Calculated properties

* YCoW2O8 (space group P2): r2SCAN+U mean atomic volume 12 Å3/atom
* TiAl2 (space group Cmmm): r²SCAN mean atomic volume 16 Å3/atom; vs observed: volume 16.09 Å³/atom (diffraction)
* AgGeSiP<sub>3</sub> (space group Cm): r²SCAN mean atomic volume 20 Å3/atom
* FeSi-type PtAl: r²SCAN mean atomic volume 15 Å3/atom
* Sc<sub>2</sub>GeO<sub>5</sub> (space group C2/c): r²SCAN mean atomic volume 12 Å3/atom
* Rb<sub>2</sub>NaAl<sub>3</sub>F<sub>12</sub> (space group P2<sub>1</sub>/m): r²SCAN mean atomic volume 13 Å3/atom; vs observed: volume 13.57 Å³/atom (diffraction)
* CaV2O6 (space group C2/m): r²SCAN mean atomic volume 14 Å3/atom
* AgSbF<sub>7</sub> (space group Pnma): r²SCAN mean atomic volume 16 Å3/atom
* La2Ni5C3 (space group P4/mbm): r²SCAN mean atomic volume 14 Å3/atom; vs observed: volume 13.98 Å³/atom (diffraction)
* BiScO<sub>4</sub> (space group Cmmm): r²SCAN mean atomic volume 13 Å3/atom
* In3SnO6 (space group R-3): r²SCAN mean atomic volume 14 Å3/atom
* Ti<sub>8</sub>O<sub>13</sub> (space group R-3): r2SCAN+U mean atomic volume 12 Å3/atom